{"formula": "trigonal ordered PtS0.8Se1.2", "sg": "P-3m1", "case": "neutral platinum interstitial (Pt_i), 60-atom cell", "xc": "HISS", "calculated widest gap near the Fermi level [eV]": 0.366, "calculated gap between filled and empty levels [eV]": 0.366}
{"formula": "MgLa2PtO6", "sg": "P21/c", "case": "(010) surface, 11.3 Å film", "xc": "r2SCAN+D3(BJ)-ATM", "ionization potential [eV]": 5.36}
{"formula": "monoclinic ordered Ge0.2Si0.8O2", "sg": "Cm", "case": "substitutional nitrogen impurity at the oxygen site (N_O) (site 3 of 7), 1 in 20", "xc": "DFT-r2SCAN", "substitution energy [eV]": 5.32}
{"formula": "BaSr2CrF8", "sg": "P-1", "case": "(110) surface, 7.1 Å film", "xc": "DFT-PBEsol", "ionization potential [eV]": 4.48}
{"formula": "orthorhombic lanthanum tantalate", "case": "substitutional cobalt impurity at the tantalum site (Co_Ta), 1 in 4", "xc": "DFT-r2SCAN", "net spin moment of the cell [μB]": 2, "largest spin moment on one atom [μB]": 1.385}
{"formula": "hexagonal niobium diselenide (NbSe2)", "sg": "P63/mmc", "case": "substitutional cobalt impurity at the niobium site (Co_Nb) (site 2 of 2), 1 in 12", "xc": "r2SCAN+rVV10", "lattice constant a [Å]": 3.466, "lattice constant c [Å]": 25.27, "mean distance from the doped site to its 6 nearest neighbours [Å]": 2.536, "change in volume per atom [%]": -0.073}
{"formula": "trigonal HfZrNb2N4", "sg": "P3m1", "case": "(11-20) facet, 4.6 Å film", "xc": "DFT-r2SCAN", "density of states within about 0.2 eV of the Fermi level [states/eV per atom]": 0.575}
{"formula": "perovskite manganese titanate", "case": "(001) facet, 10.2 Å film", "xc": "DFT-PBEsol", "remark": "not the ground state", "largest spin moment on one atom [μB]": 3.953}
{"formula": "Y2CuZn4Ga3", "sg": "P-4m2", "xc": "DFT-HSE06", "calculated band gap [eV]": 0.00}
{"formula": "monoclinic Mg4Y3Cu2", "sg": "C2/m", "xc": "DFT-PBEsol", "energy of formation [eV per atom]": -0.08}
{"formula": "GaS", "sg": "R-3m", "case": "Re substituting for Ga, 1 in 14", "xc": "r2SCAN+rVV10", "lattice constant a [Å]": 3.593, "lattice constant c [Å]": 23.20, "mean distance from the doped site to its 4 nearest neighbours [Å]": 2.311, "change in volume per atom [%]": -0.013}
{"formula": "orthorhombic ZrCoSi3", "sg": "Cmmm", "case": "neutral cobalt vacancy (V_Co), 50-atom cell, from the pure elements", "xc": "DFT (LDA)", "remark": "doubtful: it includes the strain energy of another functional's geometry", "defect formation energy [eV]": 1.81}
{"formula": "orthorhombic YWN3", "sg": "Ama2", "case": "(010) facet, 7.2 Å film", "xc": "DFT-HSE06", "calculated smallest direct gap [eV]": 3.067}
{"formula": "tetragonal YIr4Ge6", "sg": "I-42m", "case": "(001) facet, 8.9 Å film", "xc": "rev-vdW-DF2", "work function [eV]": 4.76}
{"formula": "hexagonal SrPtZn", "sg": "P-6m2", "xc": "GAM", "density of states within about 0.4 eV of the Fermi level [states/eV per atom]": 0.413}
{"formula": "ReSSe", "sg": "I-4m2", "case": "Br substituting for S, 1 in 8", "xc": "DFT-HSE06", "remark": "doubtful", "calculated widest gap near the Fermi level [eV]": 0.544, "expt.": "undoped ReSSe (alloy, P-1): optical gap 1.39 eV (exciton peak in optical absorption)"}
{"formula": "orthorhombic Ba2F5", "sg": "Ibam", "xc": "DFT-PBEsol", "bulk modulus [GPa]": 62}
{"formula": "tetragonal PdFeCl4", "sg": "I-4", "case": "substitutional aluminum impurity at the iron site (Al_Fe), 1 in 4", "xc": "r2SCAN+rVV10", "substitution energy [eV]": -2.29}
{"formula": "trigonal MgCdSSe", "sg": "P3m1", "case": "(11-20) facet, 4.2 Å film", "xc": "HSE12", "ionization potential [eV]": 7.15}
{"formula": "tetragonal Zr2TiGe2", "sg": "P4/mbm", "xc": "DFT-r2SCAN", "energy of formation [eV per atom]": -0.85}
{"formula": "CaZnIn5", "sg": "P4/mmm", "case": "Pb substituting for In (12-fold site), 1 in 20", "xc": "optB88-vdW", "remark": "doubtful: it includes the strain energy of another functional's geometry", "substitution energy [eV]": -0.01}
{"formula": "cubic SnF3", "sg": "Fm-3m", "case": "substitutional aluminum impurity at the tin site (Al_Sn) (site 2 of 2), 1 in 8", "xc": "DFT-r2SCAN", "calculated gap between filled and empty levels [eV]": 0.000}
{"formula": "ZrSnPt2S8", "sg": "P-3m1", "xc": "r2SCAN+rVV10", "calculated widest gap near the Fermi level [eV]": 0.781, "calculated gap between filled and empty levels [eV]": 0.781}
{"formula": "h-tungsten trioxide", "sg": "P6/mmm", "case": "substitutional silver impurity at the tungsten site (Ag_W), 1 in 6", "xc": "mTASK", "remark": "doubtful: the moment doesn't fit the electron count, so bands are partly filled on this k-mesh", "calculated gap between filled and empty levels [eV]": 0.000}
{"formula": "rhombohedral Rh3In3Ga", "sg": "R-3m", "case": "substitutional silver impurity at the indium site (Ag_In), 8.33% Ag", "xc": "N12", "density of states within about 0.4 eV of the Fermi level [states/eV per atom]": 0.489}
{"formula": "L12 FePt3", "case": "substitutional scandium impurity at the platinum site (Sc_Pt), 4.17% Sc", "xc": "v2-sregTM", "remark": "not the ground state", "density of states within about 0.4 eV of the Fermi level [states/eV per atom]": 0.868, "spin polarisation near the Fermi level [%]": -35.57, "net spin moment of the cell [μB]": 33.48, "largest spin moment on one atom [μB]": 3.297}
{"formula": "Pd8AuIn2", "sg": "C2/m", "xc": "HISS", "calculated band gap [eV]": 0.00}
{"formula": "trigonal TiTaSi", "sg": "P31m", "case": "neutral titanium antisite on the tantalum site (Ti_Ta), 27-atom cell, from the pure elements", "xc": "r2SCAN+SOC", "remark": "doubtful: it includes the strain energy of another functional's geometry", "defect formation energy [eV]": -0.39}
{"formula": "cubic MnCr2Se4", "sg": "Fd-3m", "xc": "DFT-HSE06", "calculated widest gap near the Fermi level [eV]": 1.084, "calculated gap between filled and empty levels [eV]": 1.084, "largest spin moment on one atom [μB]": 4.444}
{"formula": "monoclinic bismuth phosphide (BiP)", "sg": "P2/m", "case": "neutral bismuth vacancy (V_Bi), 32-atom cell", "xc": "DFT-r2SCAN", "density of states within about 0.4 eV of the Fermi level [states/eV per atom]": 0.266}
{"formula": "RhPd2Cu5", "sg": "I4/mmm", "case": "neutral Rh-on-Pd antisite, 32-atom cell", "xc": "DFT-r2SCAN", "mean outward shift of the defect site's first shell of neighbours [Å]": -0.009, "largest shift of a host atom [Å]": 0.075}
{"formula": "Sb2Se2S", "case": "isolated sheet", "xc": "HSE06@PBE", "remark": "doubtful", "electron affinity [eV]": 4.23}